Calculated properties

Cs2AgFe2O3 (space group P63/m, #176) was studied in r2SCAN, where its volume per atom equals 22.5 Å3/atom.
LiMgCo4 (space group F-43m, #216) was studied in r2SCAN, where its volume per atom equals 12.9 Å3/atom.
VSiO3 (space group R-3, #148) was studied in r2SCAN+U, where its volume per atom equals 9.2 Å3/atom.
Within r2SCAN+rVV10, Rb3LuI6 (space group C2, #5) is found to have a volume per atom of 50.3 Å3/atom.
Within r2SCAN, GdNi4P2 (space group P42/mnm, #136) is found to have a volume per atom of 12.9 Å3/atom.
La2CrReO8 (space group P-1, #2) was studied in r2SCAN, where its volume per atom equals 13.3 Å3/atom.
NbRuSi (space group Ima2) was studied in r2SCAN, where its volume per atom equals 14.6 Å3/atom.
NiSiP (space group P21/c) was studied in PBE, where its volume per atom equals 13.6 Å3/atom.
Within r2SCAN+U, BaVO3 (space group Cmc21) is found to have a volume per atom of 18.0 Å3/atom.
Na2AuSb (space group Cmcm, #63) was studied in HSEsol, where its volume per atom equals 25.4 Å3/atom. Experimentally, it has a volume of 25.62 Å³/atom (diffraction).
TlBiO2 (space group P4/nmm) was studied in r2SCAN+rVV10, where its volume per atom equals 19.6 Å3/atom.
Within r2SCAN, FeO2 (iron dioxide) (space group P-31m, #162) is found to have a volume per atom of 9.2 Å3/atom. In the lab, FeO2 (P1) shows a volume of 14.21 Å³/atom (diffraction).